First-principles data

When Sc6Zn6Sn2Si (space group C2/m) is calculated with r2SCAN, the reflectance at 589 nm is 50.13 %, the refractive index at 589 nm is 3.114, the extinction coefficient at 589 nm is 2.837, the refractive index at 193 nm is 1.191 and the extinction coefficient at 193 nm is 2.420.
When a Hf₃FeRh₂(110) slab (space group P4/mmm, no. 123) (film thickness 8.8 Å) is calculated with PBEsol, the spin polarisation near the Fermi level is 1.34 %.
We ran PBEsol on Si substituting for Ga (site 1 of 3) in Ga3As2Sb (space group P21) (1 in 12) and found that its lattice constant a is 4.163 Å, its lattice constant b is 6.691 Å, its lattice constant c is 10.78 Å, its mean distance from the doped site to its 4 nearest neighbours is 2.429 Å and its change in volume per atom is -0.051 %.
When the neutral Al vacancy (VAl) (site 2 of 2) in Ga₃Al₄As₇ (space group Imm2, no. 44) (cell size N_atoms = 28) is calculated with LAK (remark: doubtful: the moment doesn't fit the electron count, so bands are partly filled on this k-mesh), the net spin moment of the cell is 1.222 μB and the largest spin moment on one atom is 0.240 μB.
When a neutral Pd interstitial in YAgPd6O8 (space group Pm-3) (32-atom cell, from the pure elements) is calculated with r2SCAN, the defect formation energy is 3.41 eV.
We ran rev-vdW-DF2 on HfCoIn₅ (space group P4/mmm, no. 123) and found that its density of states within about 0.4 eV of the Fermi level is 0.486 states/eV per atom.
When a Hf₅Fe₄Cu(110) slab (space group P4/mmm, no. 123) (film thickness 8.7 Å) is calculated with HSE06, the work function is 4.28 eV.
When a BaCuSeF(100) slab (space group P4/nmm, no. 129) (film thickness 8.3 Å) is calculated with PBEsol, the ionization energy is 3.43 eV. In the lab, BaCuSeF (P4/nmm) shows an ionisation energy of 5.17 eV (film, XPS/UPS).
We ran LDA on a NiCu₄(110) slab (space group I4/m, no. 87) (film thickness 11.9 Å) (remark: doubtful: it includes the strain energy of another functional's geometry) and found that its surface energy is 2.22 J/m2.
We ran r2SCAN on Ba₃Sr₂Pd (space group Immm, no. 71) and found that its calculated band gap is 0.00 eV.
When Y₄SeS₃Te₂ (space group C2, no. 5) is calculated with HSE06, the energy of formation is -2.11 eV/atom.
We ran r2SCAN on the neutral O interstitial (Oᵢ) in Ti₆IrGe₂ (space group P6̄2m, no. 189) (cell size N_atoms = 27) and found that its largest shift of a host atom is 0.265 Å.
We ran HSE06 on the (10-11) surface of WRh3 (space group P63/mmc) (12.7 Å film) and found that its work function is 4.63 eV.
When Sr₆IrRhC₆P₄N₂ (space group Pm, no. 6) is calculated with r2SCAN+rVV10 (remark: doubtful: the gap is so narrow that the bands may be inverted), the hole mass (harmonic mean over directions) is 0.870 m_e.
We ran mBEEF on the neutral Al vacancy (VAl) in Ga₂AlN₂P (space group Imm2, no. 44) (cell size N_atoms = 30) and found that its net spin moment of the cell is 1 μB and its largest spin moment on one atom is 0.271 μB.
We ran sX-LDA on a TaIrO₄(100) slab (space group C2/m, no. 12) (film thickness 11.9 Å) and found that its calculated smallest direct gap is 2.564 eV.